DFT results

orthorhombic tridymite (silica) in C2221, #20, under uniaxial strain of +4.5% in the [010] direction by PBEsol → lattice parameter a 4.979 Å, b-axis lattice constant 9.239 Å, lattice parameter c 8.196 Å, ρ 2.117 g cm⁻³, average nearest-neighbor distance ⟨dNN⟩ 1.615 Å, shortest Si–X distance (X in the first shell) 1.609 Å; vs experimental value: SiO2 (C2221): a = 5.034, b = 8.755, c = 8.212 Å (diffraction, on the paper's own axes); unstrained SiO2 (α-tridymite, C2221): density = 2.26 g/cm³
tetragonal BiFeO3 (bismuth ferrite) in P4mm, #99 by rev-vdW-DF2 → lattice parameter a 3.715 Å, lattice parameter c 4.749 Å, ρ 7.927 g cm⁻³, average nearest-neighbor distance ⟨dNN⟩ 1.995 Å, shortest O–X distance (X in the first shell) 1.854 Å, longest O bond length in the first coordination shell 1.969 Å; vs experimental value: BiFeO3 (R3c): density = 8.4 g/cm³
Ta3Co8Al in R3m by PBE → lattice parameter a 4.734 Å, lattice parameter c 23.21 Å, ρ 11.52 g cm⁻³, average nearest-neighbor distance ⟨dNN⟩ 2.481 Å, shortest Co–X distance (X in the first shell) 2.349 Å, longest Co bond length in the first coordination shell 2.389 Å
ordered InTe0.5Se0.25S0.25, nanosheet by PBEsol → lattice parameter a 4.108 Å, b-axis lattice constant 7.108 Å, average nearest-neighbor distance ⟨dNN⟩ 2.690 Å, distance between the outermost atomic planes 5.481 Å